Computed values

Task: estimate the PBEsol result for MnP-type PdGe in Pnma.
Answer: ΔH_f -0.52 eV atom⁻¹

Task: estimate the SCAN result for ordered Sn0.5Ge0.5Sb2Te4 in P2/m (remark: doubtful: it includes the strain energy of another functional's geometry).
Answer: ΔH_f -0.01 eV atom⁻¹

Q: What does LAK give for Ni4Co3FeB4 in Amm2 (remark: doubtful: it includes the strain energy of another functional's geometry)?
A: The ΔH_f is -0.12 eV atom⁻¹.

Task: estimate the r2SCAN result for SnSiGeO6 in P1.
Answer: ΔH_f -2.07 eV atom⁻¹

Task: estimate the AM05 result for 3C-SiC in F-43m (remark: doubtful: it includes the strain energy of another functional's geometry).
Answer: ΔH_f -0.23 eV atom⁻¹
In the lab, it shows a formation enthalpy of -65.3 kJ/mol, or -0.338 eV/atom (cubic, beta, 298.15 K).

Task: estimate the PBE+D3(BJ) result for Pt3Te2Se4 in C2/m.
Answer: ΔH_f -0.37 eV atom⁻¹

Q: What does PBE give for HfZrN2 in P-6m2?
A: The ΔH_f is -1.71 eV atom⁻¹.

Q: What does MACE-MPA-0 (machine-learned potential) give for SnHfSr2O6 in I4/m?
A: The ΔH_f is -2.98 eV atom⁻¹.

Task: estimate the MACE-MPA-0+D3(BJ) (machine-learned potential) result for TaAs2 in C2/m.
Answer: ΔH_f -0.54 eV atom⁻¹

Q: What does PBEsol give for MoTa2C3 in C2/m?
A: The ΔH_f is -0.42 eV atom⁻¹.

Task: estimate the PBE result for Pt2LaGeSi in P4/nmm.
Answer: ΔH_f -1.04 eV atom⁻¹

Q: What does LDA give for SiMoN2H4 in Amm2 (remark: doubtful: it includes the strain energy of another functional's geometry)?
A: The ΔH_f is -0.08 eV atom⁻¹.

Task: estimate the LDA result for rock-salt KCl.
Answer: ΔH_f -2.14 eV atom⁻¹
In the lab, it shows a formation enthalpy of -2.263 eV/atom (298 K, Kubaschewski thermochemical tables).

Q: What does AM05 give for NiPtSi2 in Pmc2_1 (remark: doubtful: it includes the strain energy of another functional's geometry)?
A: The ΔH_f is -0.66 eV atom⁻¹.

Task: estimate the LDA result for Li4Fe4S4TeSe3 in P3m1.
Answer: ΔH_f -0.55 eV atom⁻¹

Task: estimate the r2SCAN result for NbTaBiGe2Sb in Imm2 (remark: doubtful: it includes the strain energy of another functional's geometry).
Answer: ΔH_f -0.15 eV atom⁻¹

Q: What does PBE give for PdPtSi2 in Pmc2_1?
A: The ΔH_f is -0.60 eV atom⁻¹.

Task: estimate the PBE result for ordered Ga0.4Al0.6As0.4Sb0.2P0.4 in Cm.
Answer: ΔH_f -0.39 eV atom⁻¹

Task: estimate the PBEsol result for ZrTaMoWSi8 in P2.
Answer: ΔH_f -0.49 eV atom⁻¹

Q: What does PBEsol give for Au5Sr in P6/mmm?
A: The ΔH_f is -0.43 eV atom⁻¹.

Q: What does r2SCAN give for PbCaTi2O6 in I-42m?
A: The ΔH_f is -3.00 eV atom⁻¹.

Task: estimate the r2SCAN+rVV10 result for Mn2V2O7 in C2/m (remark: doubtful: it includes the strain energy of another functional's geometry).
Answer: ΔH_f -2.45 eV atom⁻¹

Task: estimate the PET-OMat-S (machine-learned potential) result for RbKRe4As4 in C2/m (remark: doubtful: it relaxed to a cell whose proportions differ from the given one's by over 8%).
Answer: ΔH_f -0.07 eV atom⁻¹

Q: What does r2SCAN+rVV10 give for an ultrathin sheet of ordered Sb2Se1.5S1.5 in P2/m (layer count 1)?
A: The ΔH_f is -0.23 eV atom⁻¹.